- RuCo2PdSi8 (space group P4/mmm), at 2 GPa: GGA-PBE calculated band gap 0.0 eV
- MgSnV2O8 (space group #38): AM05 calculated band gap 0.9 eV
- high quartz (SiO2), sheared by +4.5% between the [11-20] and [1-100] axes: GGA-PBEsol calculated band gap 5.4 eV; vs measured: unstrained SiO2 (quartz, P3121): band gap 9.0 eV (approximate)
- HfTa2NbC4 (space group #8), -2.25% equibiaxial strain in (001), other strain components zero: r²SCAN+rVV10 calculated band gap 0.0 eV
- NbMo2S3Se3 (space group P3m1), +0.75% biaxial strain in the (0001) plane: PBE+D3(BJ) calculated band gap 0.0 eV
- LaLuAl2O6 (space group #155): HSE06@PBE calculated band gap 7.2 eV
- CdZnS2 (space group #186), biaxially strained by -1% in the (10-10) plane: PBE0@PBE calculated band gap 3.2 eV
- MgCd2HgS4 (space group Cm): HSE06@PBE calculated band gap 2.1 eV
- Cs2RbInF6 (space group Fm-3m), -4.5% uniaxial strain along [111]: r²SCANh calculated band gap 7.4 eV
- Mg2SSe (space group #156): HSE calculated band gap 3.8 eV
- GeSi7C8 (space group #156), -1.5% [0001] uniaxial strain: GFN1-xTB (tight binding) calculated band gap 2.4 eV
- CsRbSr2Cl6 (space group #38), biaxially strained by +0.5% in the (001) plane: HSE06@PBE calculated band gap 6.6 eV
- KBiS2 (space group R-3m), on the lattice of TlBiS2: PW91 calculated band gap 1.4 eV; vs measured: unstrained KBiS2 (R-3m): band gap 1.55 eV (powder, diffuse reflectance)
- ReSSe (space group #187): DFT-LDA calculated band gap 0.0 eV; vs measured: ReSSe (alloy, P-1): optical gap 1.39 eV (exciton peak in optical absorption)
- WMoS3Se (space group Cm), +1.5% biaxial strain in the (100) plane: r²SCAN+rVV10 calculated band gap 0.6 eV
- CuAsH4 (space group #65), external pressure of 4 GPa: r²SCAN calculated band gap 0.0 eV
- MnP-type FeAs (space group #62), biaxially strained by +0.75% in the (100) plane: LAK calculated band gap 0.0 eV; vs measured: unstrained FeAs (Pnma): band gap 0 eV (metallic, no gap)
- Hf3ZrO8 (space group #111), biaxially strained by -3.6% in the (001) plane: HSE06@PBE calculated band gap 6.3 eV
- TaWMo2N4 (space group #25): r²SCAN calculated band gap 0.0 eV
- orthorhombic MgSiN2 (space group Pna21), -3% biaxial strain in the (100) plane: HSE06@PBE calculated band gap 5.8 eV; vs measured: unstrained MgSiN2 (Pna21): band gap 5.6 eV (X-ray emission and absorption)
- Na6PBi (space group R-3m), +3.6% biaxial strain in the (0001) plane: PBE+D3(BJ) calculated band gap 0.0 eV
- Ca2HfZrO6 (space group #225), constrained to the Sr2HfZrO6 lattice: GGA-PBEsol calculated band gap 3.4 eV
- GeSiO4 (space group #65), -0.8% [100] uniaxial strain: GLLB-SC calculated band gap 5.4 eV
- In2SeS, sheet: HSE06@PBE calculated band gap 2.5 eV
- La2MnHfO6 (space group #123): GGA-PBE calculated band gap 0.0 eV
- Hf3MoN2 (space group #38), constrained to the Hf3ZrN2 lattice: GGA-PBEsol calculated band gap 0.0 eV
- cubic SrZrO3 (space group Pm-3m): GW (G0W0@LDA) calculated band gap 5.1 eV
- Cd2SSe (space group #156), biaxially strained by -2.4% in the (0001) plane: GGA-PBE calculated band gap 0.6 eV
- SrCaO2 (space group #187), -1% [1-100] uniaxial strain: PBE0@PBE calculated band gap 5.7 eV
- WMoS6 (space group #4): HSE06@PBE calculated band gap 1.5 eV
- Cu2InGaSe4 (space group #39): GGA-PBE calculated band gap 0.0 eV
- ZrW2HfSi4 (space group #25), external pressure of 4 GPa: DFT-LDA calculated band gap 0.0 eV